We ran GGA-PBE on CsCl-type LiMg (remark: without LO-TO splitting) and found that its highest Γ-point phonon frequency is 318 cm-1.
When B1 scandium(III) nitride is calculated with RPBE (remark: without LO-TO splitting), the highest Γ-point phonon frequency is 280 cm-1. In the lab, ScN (Fm-3m) shows a highest zone-centre phonon of 340.7 cm⁻¹ (film, spectroscopic ellipsometry).
When Mg2Cd2Se3Te (Pmm2, No. 25) is calculated with SevenNet-l3i5 (machine-learned potential) (remark: without LO-TO splitting), the highest Γ-point phonon frequency is 266 cm-1.
When beta-gallium sesquioxide (C2/m, No. 12) is calculated with GGA-PBEsol (remark: without LO-TO splitting), the highest Γ-point phonon frequency is 733 cm-1. In experiments on it, the highest zone-centre phonon is 766.9 cm⁻¹ (monoclinic beta, single crystal, 293 K, polarized micro-Raman).
When ordered Sc0.5Al0.5N (P4/mmm, No. 123) is calculated with GGA-PBE (remark: without LO-TO splitting), the highest Γ-point phonon frequency is 616 cm-1.
When cubic titanium disulphide (Fd-3m, No. 227) (under 4 GPa pressure) is calculated with GGA-PBE (remark: without LO-TO splitting), the highest Γ-point phonon frequency is 390 cm-1.
When Li4AgInSn2 (R-3m, No. 166) is calculated with PET-OMat-S (machine-learned potential) (remark: without LO-TO splitting), the highest Γ-point phonon frequency is 329 cm-1.
We ran PET-MAD-S 1.6 (machine-learned potential) on Ru2B3 (P63/mmc) (-0.5% biaxial strain in the (0001) plane) (remark: without LO-TO splitting) and found that its highest Γ-point phonon frequency is 724 cm-1.
We ran SevenNet-l3i5 (machine-learned potential) on Hg2Zn2S3Se (P3m1, No. 156) (remark: without LO-TO splitting) and found that its highest Γ-point phonon frequency is 303 cm-1.
When Mg3P2 (P-3m1) is calculated with r²SCAN (remark: without LO-TO splitting), the highest Γ-point phonon frequency is 346 cm-1.
We ran GGA-PBEsol on ScInO3 (Cm, No. 8) (remark: without LO-TO splitting) and found that its highest Γ-point phonon frequency is 647 cm-1.
We ran GGA-PBE on La2NP (R-3m, No. 166) ((0001) in-plane biaxial strain of +1%) (remark: without LO-TO splitting) and found that its highest Γ-point phonon frequency is 340 cm-1.
We ran r²SCAN on PbCaTi2O6 (I-42m, No. 121) (remark: without LO-TO splitting) and found that its highest Γ-point phonon frequency is 810 cm-1.
When half-Heusler ScPtSb (F-43m, No. 216) is calculated with PET-OMat-S (machine-learned potential) (remark: without LO-TO splitting), the highest Γ-point phonon frequency is 217 cm-1.
We ran GGA-PBEsol on GeSiC2 (R3m) (remark: without LO-TO splitting) and found that its highest Γ-point phonon frequency is 806 cm-1.
We ran GGA-PBEsol on LiCaAlF6 (P312) (remark: without LO-TO splitting) and found that its highest Γ-point phonon frequency is 578 cm-1.